When Zn5MgCa12 (space group Immm, #71) is calculated with r²SCAN, the formation energy is -0.14 eV/atom.
We ran r²SCAN on L21 TiFe2Si and found that its formation energy is -0.53 eV/atom.
We ran r²SCAN+rVV10 on Zn2Cd2TeS3 (space group C2, #5) and found that its formation energy is -0.76 eV/atom.
When Sc4ZnN3 (space group P6_3/mmc, #194) is calculated with r²SCAN, the formation energy is -1.67 eV/atom.
We ran r²SCAN on LiAgGa2Te4 (space group I-4) and found that its formation energy is -0.54 eV/atom.
We ran r²SCAN on NaGaH4 (sodium tetrahydridogallate) (space group Cmcm, #63) and found that its formation energy is -0.17 eV/atom.
When Be5Te3Se2 (space group I-4m2, #119) is calculated with r²SCAN+rVV10, the formation energy is -0.62 eV/atom.
When BaCuO2(O2) (space group P-1) is calculated with r²SCAN+U, the formation energy is -1.32 eV/atom.
We ran r²SCAN on NaLuO2 (space group R-3m) and found that its formation energy is -3.06 eV/atom.
We ran r²SCAN on GaY (space group Cmcm, #63) and found that its formation energy is -0.77 eV/atom. As measured, it has a formation enthalpy of -0.74 eV/atom (powder, high-temperature direct synthesis calorimetry).
We ran r²SCAN on Rb2Te3O7 (space group P-1) and found that its formation energy is -1.34 eV/atom.
We ran GGA-PBEsol on AuHf (space group P4/nmm, #129) and found that its formation energy is -0.57 eV/atom.